formula, symmetry, case, measured, functional, remark, result
orthorhombic GeS, -, -, formation enthalpy -69 kJ/mol (orthorhombic), optB88-vdW, doubtful: it includes the strain energy of another functional's geometry, ΔE_f -0.4 eV/atom
tetragonal LiAg2Al, P4/mmm, "67% unlike-species pairs, P4/mmm ordering", -, LDA, doubtful: it includes the strain energy of another functional's geometry, energy relative to the ordered Fm-3m structure 17.66 meV/atom
BiSbSeTe2, -, sheet, -, PBE, -, "calculated direct gap E_g,dir 1.173 eV"
WZ InP, -, "(0001) biaxial strain, ε = +2%", -, GFN1-xTB (tight binding), -, wavenumber of the lowest-lying optical phonon at the Brillouin zone centre (negative if imaginary) 48.01 1/cm
InPO3, R3m, +0.75% uniaxial strain along [11-20], -, HSE06@PBE, -, calculated band gap 1.9 eV
rhombohedral Ba2CuO2Br, R-3m, -, "a = 4.281, c = 29.417 Å (diffraction)", PBEsol, -, "ρ_calc 4.829 g/cc; mean distance to the closest neighbouring atom 2.324 Å; a 4.296 Å; c lattice constant 29.05 Å; ⟨d_NN⟩ (Ba site, 3-fold coordination) 2.574 Å"
tetragonal ZrMoC2, P4/mmm, -, -, PBEsol, -, average volume per atom 11 Å3/atom
monoclinic AgGaSeTe, Cm, "-2.4% [001] uniaxial strain, lateral dimensions fixed", -, LDA, -, density of electronic states g(E) within roughly 0.2 eV on either side of the Fermi level 0.409 states/eV per atom; mean Fermi speed 7.049 10⁵ m/s; E_strain 3.260 meV/atom; uniaxial normal stress (compression negative) -1.940 GPa
monoclinic Ta3V3B8, Cm, "(001) biaxial strain, ε = -1.2%", -, r²SCAN, -, average volume per atom 9 Å3/atom
MgO, -, uniaxial strain ε = +0.75% along [110], unstrained MgO (Fm-3m): band gap 7.8 eV (direct), GW (G0W0@PBE), -, "calculated direct gap E_g,dir 6.801 eV"
cubic ordered InSb0.75As0.25, P-43m, using the In4Sb3P cell parameters, -, PBE, -, calculated band gap 0.0 eV
cubic Ce3Tl, Pm-3m, "(001) biaxial strain, ε = +1%", -, PBEsol, -, ρ_calc 9.850 g/cc; mean distance to the closest neighbouring atom 3.328 Å; shortest Tl nearest-neighbour distance 3.328 Å; largest Tl–ligand distance in the first coordination shell 3.364 Å; out-of-plane strain normal to (001) -1.178 %
GeSbSe, Pnna, -0.75% biaxial strain in the (001) plane, -, PET-OMAD-S+D3(BJ) (machine-learned potential), -, average volume per atom 26 Å3/atom
cubic TiMoCr2, Fm-3m, -, -, revPBE, -, average volume per atom 14 Å3/atom
NiAs-type MoN, -, "(0001) biaxial strain, ε = -0.5%", -, SevenNet-l3i5 (machine-learned potential), -, E_strain 0.877 meV/atom; half-trace of the in-plane stress tensor (compression negative) -2.798 GPa
trigonal InAl5P6, P3m1, -, -, GW (G0W0@PBE), -, calculated band gap 1.7 eV